Computed values

palladium silver hydride Pd₂AgH (P3̄m1, No. 164) by DFT (PBEsol) → crystal density 11.16 g/cm^3, D(E_F) 0.28 per eV per atom
gallium aluminum oxide GaAlO₃ (R3̄c, No. 167) by hybrid DFT (HSE06) → calculated minimum vertical gap between the valence and conduction bands 4.79 eV, crystal density 4.95 g/cm^3, energy relative to competing phases 255 meV atom⁻¹; vs measured: GaAlO3 (alloy, R-3c): band gap = 6.45 eV (film, XPS energy-loss onset)
Sr(BrO₃)₂·H₂O (C2/c, No. 15) by DFT (r2SCAN) → frequency of the highest optical mode at q = 0 neglecting LO–TO splitting 3642 cm^-1, phonon frequency ω of the strongest Raman-active mode with 700 < ω < 1400 cm⁻¹ 844 cm^-1, absolute Raman efficiency of the dominant line in the 700–1400 cm⁻¹ window 287.7 10⁻⁹ per cm and steradian, total Raman scattering efficiency in the 700–1400 cm⁻¹ range (excluding LO modes) 633.9 10⁻⁹ per cm and steradian, integrated intensity of the strongest Raman peak between 700 and 1400 cm⁻¹ relative to the whole spectrum 30 %
LiSi₂P₃ (Imm2, No. 44) by PBEsol, quasi-harmonic to first order → orientationally averaged linear TEC α at T = 300 K (GGA-PBEsol) 4.4 10⁻⁶/K, average α_L (PBEsol, 300–1000 K) 6.0 10⁻⁶/K, Grüneisen γ (PBEsol, 300 K) 0.49
Cs3OCl (P63/mmc) by r2SCAN+rVV10 → calculated E_gap 2.32 eV
LiTi2In2 (I4/mmm) by DFT (PBE) → volume per atom 18.9 Å3/atom
lead tin oxide PbSn₂O₆ (Cm, No. 8), temperature: 300 by Boltzmann equation in r2SCAN → r2SCAN BTE lattice thermal conductivity at 300 K, averaged over x, y and z 14.87 W/m-K
intermetallic Th₂Au₂Cd (P4/mbm, No. 127) by DFT (r2SCAN) → heat of formation -0.64 eV/atom